Simulation summary

[hybrid DFT (HSE06)] CuSi2BN4 (Pmn21): calculated Eg = 4.05 eV
[DFT (r2SCAN)] FeCoNi2 (P4/mmm): maximum local magnetic moment = 3.04 μB, μ_0M_s = 1.60 T, magnitude of the spin polarisation of the Fermi-level density of states = 54 %, energy of the lowest non-ferromagnetic order relative to the ferromagnetic state = 127 meV per magnetic atom
[r²SCAN+rVV10] AlSiAs4Te3 (P-3): shear modulus = 12 GPa, tensile modulus = 32 GPa
[r²SCAN+rVV10] GeSi17C18 (010) (Pm): E_vac − E_CBM (semilocal DFT) = 3.40 eV, ionisation energy I at the semilocal level = 5.93 eV
[hybrid DFT (HSE06)] Ba3SnS5 (I4/mcm): calculated minimum vertical gap between the valence and conduction bands = 2.71 eV, calculated band gap including spin-orbit coupling = 2.71 eV
[DFT (r2SCAN)] Ta2PbB2 (Pmmn): V/N = 15.5 Å³ per atom
[r²SCAN+rVV10] Al2GeS4 (P31m), (0001) surface (remark: from the mean of two unlike faces): ionisation energy I at the semilocal level = 4.80 eV, E_vac − E_CBM (semilocal DFT) = 3.36 eV
[r²SCAN+rVV10] kotoite (Mg3(BO3)2): net magnetization = 0.00 μB/atom
[r²SCAN+rVV10] Ru4ZnAl2Sn (111) (P4/mmm): γ_surf = 2.41 J/m^2
[hybrid DFT (HSE06)] orthorhombic YF3: calculated Eg = 10.32 eV
[DFT (r2SCAN)] LaNb8O14 (Pbam): bulk modulus B0 = 202 GPa
[DFT (r2SCAN)] FeCo7Cu2Te2 (P3m1): theoretical density = 7.80 g/cm³, energy relative to the most stable decomposition products = 85 meV atom⁻¹, cohesive energy (E_coh) = 4.17 eV atom⁻¹, DOS at EF = 0.62 per eV per atom
[hybrid DFT (HSE06)] Cu3Sc2GaO6 (P6_322): calculated minimum vertical gap between the valence and conduction bands = 3.56 eV, calculated band gap including spin-orbit coupling = 3.49 eV
[DFT (r2SCAN)] Ir6ZnAl5 (Immm): bulk modulus B0 = 250 GPa
[DFT (r2SCAN)] BaRhPdInPb (104) (P4/nmm): γ_surf = 0.85 J/m^2
[DFT (PBEsol)] ordered Hf0.5Ti0.5TaMoPb (Cmmm): calculated Eg = 0.00 eV
[r²SCAN+rVV10] K2VSbS5 (P21/m): V/N = 27.6 Å³ per atom
[r²SCAN+rVV10] Rh2SnTe (P2_1/c): shear modulus = 55 GPa, tensile modulus = 146 GPa
[r²SCAN+U] Sr8Co15MoO32 (Pm): calculated Eg = 1.32 eV
[a learned potential, on slabs that it relaxed and DFT didn't] Li2Ir (P6_3/mmc), face: (0 0 1): mean surface energy γ of the equilibrium morphology (slabs relaxed by ML force field, not by DFT) = 1.13 J/m^2, percentage area of the dominant form in the equilibrium habit, from slabs optimised with a machine-learned interatomic potential and not DFT = 24 %, equilibrium morphology flatness from MLFF-optimised slabs without DFT re-optimisation = 1.33, elongation of the equilibrium crystal shape from slabs relaxed with a machine-learned potential rather than DFT = 1, equilibrium morphology sphericity (slabs optimised by ML potential, not by DFT) = 0.95, A({001})/A_total in the Wulff construction (slabs relaxed by MLIP only, not DFT) = 24 %
[DFT (r2SCAN)] Tl2WO6 (P-1) (remark: no self-trapped carrier was found): stabilization energy due to electron self-trapping = 0.00 eV
[DD-RSH-CAM with spin-orbit coupling] LiSr2Zn2As3 (P6_3/mmc): calculated difference between the lowest direct and fundamental band gaps (E_dir − Eg) in DD-RSH-CAM = 0.00 eV
[DFT (r2SCAN)] CoNi4Al3 (Cmmm): V/N = 11.4 Å³ per atom
[DFT (r2SCAN)] monoclinic Cu2SiS3: theoretical density = 3.99 g/cm³, energy relative to the most stable decomposition products = 22 meV atom⁻¹, cohesive energy (E_coh) = 4.08 eV atom⁻¹ [experiment: density 3.63 g/cm³ (low-temperature)]
[hybrid DFT (HSE06)] Na2Si2O5 (Aem2): calculated minimum vertical gap between the valence and conduction bands = 6.42 eV
[HSE06 with spin-orbit coupling] Bi2MgTe4 (C2/m): calculated Eg = 0.73 eV
[DFT (r2SCAN)] BaTe2O6 (Cmcm): shear modulus = 38 GPa, tensile modulus = 100 GPa
[r²SCAN+rVV10, against HSE06's band edges] CsPd2S3 (R-3m), interstitial H: donor ionization energy = 0.89 eV, acceptor ionization energy ΔEA from the valence band edge = 1.69 eV, trap depth of the deepest defect level, relative to the nearest band edge = 0.89 eV, defect formation energy of interstitial hydrogen in the +1 charge state for EF at the top of the valence band = 0.12 eV
[r²SCAN+rVV10, without spin-orbit coupling, averaged at 300 K, over all directions] GaVI2Cl (Cmcm): average hole effective mass = 1.51 mₑ
[DFT (r2SCAN)] Ga2O3 (Ia-3): ΔEf = -2.05 eV atom⁻¹ [experiment: Ga2O3 (C2/m): formation enthalpy -1089 kJ/mol (298 K, Kubaschewski thermochemical tables)]
[the study of adsorption in HSE06+D4 (starting from r²SCAN+rVV10's structures)] Li3IrPd4Cd4In4 (110) (Fm-3m): adsorption energy of carbon from HSE06 with the D4 dispersion correction = 2.80 eV
[hybrid DFT (HSE06)] K3V(O2)4 (I-42m): calculated minimum vertical gap between the valence and conduction bands = 3.24 eV